Simulation summary

Within rVV10, Nb2Mo3Se10 (Cm) (biaxial ε∥ = -2.4%, (001) plane) is found to have an electronic DOS in a window of about ±0.4 eV centered on the Fermi energy of 0.342 states/eV per atom, a strain energy of 9.556 meV atom⁻¹ and an average of the two in-plane principal stresses (tension taken as positive) of -3.126 GPa.
A nanosheet of FeCoPI (in-plane εxx = εyy = +1%) was studied in optB88-vdW (remark: doubtful), where its strain energy equals 2.081 meV atom⁻¹ and its mean in-plane stress (σxx + σyy)/2 (negative in compression) equals 0.718 N/m.
Within DFT-HSE06, Cs3K2AuBi2 (R-3m) is found to have a theoretical E_gap of 0.92 eV.
Within DFT-PBEsol, Mn2Hg2S3Te (Pmmm) (remark: not the ground state) is found to have a magnetic moment per atom of 1.21 Bohr magnetons per atom.
TaMoCo5Pt (P1) was studied in DFT-r2SCAN (remark: doubtful), where its energy per atom referenced to the Amm2 atomic arrangement equals 0.540 meV atom⁻¹.
CuZrP2 (P4/nmm) (pressure: 1.5 GPa) was studied in DFT (LDA), where its mean atomic volume equals 14.2 Å^3/atom.
Within DFT-PBEsol, Ca2BiTaO6 (C2/m) is found to have a lowest optical-branch frequency at the BZ center (negative for an imaginary mode) of -63.82 1/cm.
Experimentally, Mn2FeGa (tetragonal Heusler (D0_22-type), I4/mmm) has a saturation moment per atom of 0.1775 μB (5 K, magnetometry). Mn2FeGa (F-43m) was studied in DFT-PBEsol (remark: doubtful), where its magnetic moment per atom equals 0.27 Bohr magnetons per atom.
Zr2Sn2S5Se3 (P3m1) (at 2 GPa) was studied in r²SCAN+D3(BJ), where its theoretical E_gap equals 0.79 eV.
Within r²SCAN+D3(BJ), P2TeO8 (C2/m) is found to have a theoretical smallest direct gap of 2.718 eV.
Experimentally, unstrained Ge (Fd-3m) has an electron mass of 0.082 m_e (light electrons (smaller of two masses)). Ge-III (biaxial ε∥ = +0.5%, (001) plane) was studied in GFN1-xTB (tight binding), where its electron effective mass m* equals 0.10 m_0.
HfPdCdAl (F-43m) was studied in MACE-MPA-0 (machine-learned potential), where its mean atomic volume equals 18.0 Å^3/atom.
Within SCAN, Ir4MgZnHf2 (I4/mmm) (remark: doubtful: it includes the strain energy of another functional's geometry) is found to have an E_f of -0.87 eV atom⁻¹.
C4H5N3Se5 (P-1) was studied in rVV10, where its E_f equals 0.19 eV atom⁻¹.
Fe4CoTl5 (P4/mmm) was studied in N12, where its electronic DOS in a window of about ±0.2 eV centered on the Fermi energy equals 1.232 states/eV per atom, its spin polarisation in the vicinity of the Fermi level equals -68.30 % and its largest local spin magnetic moment μ_spin equals 2.308 μ_B.
MnCoNi4 (Pmmm) was studied in DFT-PBEsol, where its magnetic moment per atom equals 0.96 Bohr magnetons per atom.